DFT results

Calculations on NbWS4 (Cm) (+5.4% shear strain between [001] and [010]) with GFN1-xTB (tight binding) yield an electronic density of states near the Fermi level (within about 0.2 eV) of 0.714 states/eV per atom, an energy relative to the unstrained structure of 7.762 meV atom⁻¹ and a τ of 2.819 GPa. Calculations on CoNiSi2 (Pmm2, #25) (-1.5% uniaxial deformation along [001]) with TPSS yield an average volume per atom of 11.0 Å³/atom. With GGA-PBE, we obtain for KCuZrS3 (Cmcm, #63) (remark: doubtful) an average electron effective mass of 0.77 m₀. With mBJ, we obtain for YSc2AlN4 (I4/mmm, #139) a computed band gap of 1.31 eV. Calculations on LiReSbBi (I4/mmm, #139) with GGA-PBEsol (remark: doubtful) yield a largest single-site spin moment (m_max) of 0.147 μB. With GGA-PBE, we obtain for AgPd2Sn (F-43m, #216) a formation enthalpy of -0.26 eV atom⁻¹. Calculations on In5AlP5As (P3m1, #156) (+2.4% uniaxial deformation along [1-100]) with r²SCAN yield an average electron effective mass of 0.08 m₀. With GW (G0W0@PBEsol), we obtain for ordered Sn0.5Si0.5O2 (Cmmm, #65) (under biaxial strain of -2% in the (001) plane) a computed direct gap E_g,dir of 4.569 eV. With GGA-PBE, we obtain for CaPbTi2O6 (P4mm, #99) an average volume per atom of 13.4 Å³/atom. With r²SCAN, we obtain for RbBe2BO3F2 (R32) a computed direct gap E_g,dir of 6.799 eV. Experimentally, it has an optical gap of 8.18 eV (UV absorption edge). Calculations on MgZn3O4 (R3m) with MACE-MPA-0 (machine-learned potential) yield a formation enthalpy of -1.86 eV atom⁻¹. Calculations on CSi11 (C2, #5) with LDA (remark: doubtful: the gap is so narrow that the bands may be inverted) yield an average electron effective mass of 0.30 m₀. Calculations on HfZr5N6 (C2/m, #12) with PET-OMAD-S (machine-learned potential) yield a bulk modulus of 245 GPa. With MACE-MPA-0 (machine-learned potential), we obtain for Fe4Co4CN (P4/mmm, #123) a formation enthalpy of 0.07 eV atom⁻¹. Calculations on NaLiTaNbSe6 (R3, #146) with GGA-PBEsol yield a reciprocal of the direction-averaged inverse hole effective mass of 0.387 m₀. With LDA, we obtain for Cd2AsF (R3m, #160) (2 GPa) (remark: doubtful: it relaxed to a cell whose proportions differ from the given one's by over 8%) an average volume per atom of 16.3 Å³/atom. Calculations on Pb2SnTiO6 (Pmm2) with GGA-PBE yield an average volume per atom of 14.9 Å³/atom. With PBE+U, we obtain for Co2NiPO7 (Cm, #8) a magnetic moment per atom of 0.00 μB per atom. With rev-vdW-DF2, we obtain for CdGeSb2Te5 (P3m1, #156) (under biaxial strain of -2.25% in the (0001) plane) a cell parameter a of 4.223 Å, a length of lattice vector c of 17.31 Å, a ρ of 6.624 g/cm^3, an average nearest-neighbor distance ⟨d_NN⟩ of 2.994 Å, a minimum first-shell distance around Cd of 3.001 Å and a maximum distance from Cd to its first-shell neighbors of 3.025 Å. With rSCAN, we obtain for SrCaZr2O6 (Fm-3m, #225) a computed band gap of 3.86 eV. Calculations on Sm7V6Al7 (P-3m1) with GGA-PBE yield an average volume per atom of 21.3 Å³/atom. With GGA-PBE, we obtain for La2CdGe (Amm2, #38) an electronic density of states near the Fermi level (within about 0.2 eV) of 1.142 states/eV per atom and a ⟨v_F⟩ of 1.939 10⁵ m/s. Calculations on ordered ZnS0.5Se0.5 (P-4m2, #115) with Stillinger-Weber (force field) yield a Hill-averaged shear modulus G_H of 35.23 GPa, an E_VRH of 92.76 GPa and a structural energy difference relative to the P3m1 form of -1.91 meV atom⁻¹. With GGA-PBE, we obtain for Ti3W4 (Fmmm) (+1.6% uniaxial strain along [001]) an electronic density of states near the Fermi level (within about 0.2 eV) of 1.214 states/eV per atom, an energy relative to the unstrained structure of 2.321 meV atom⁻¹ and an axial stress under uniaxial loading (tensile positive) of 3.026 GPa.